Calculated properties

NaGa(NH2)4 in P21/c / r2SCAN+rVV10 / K<sub>0</sub> 12 GPa
Co<sub>3</sub>PdAl<sub>4</sub> in P4/mmm / r2SCAN / K<sub>0</sub> 175 GPa
B in Pnnm / r2SCAN / mean atomic volume 7.0 Å^3/atom; vs measured: B (R-3m): volume = 7.84 Å³/atom (297 K, diffraction)
C<sub>7</sub>H<sub>12</sub>CuN<sub>5</sub>S<sub>3</sub> in P2<sub>1</sub>/m / r2SCAN+rVV10 / average partial charge on copper by Bader partitioning 0.57 e / average partial charge on carbon by Bader partitioning 0.53 e / average partial charge on nitrogen by Bader partitioning -1.32 e / average partial charge on hydrogen by Bader partitioning 0.20 e / average partial charge on sulfur by Bader partitioning -0.01 e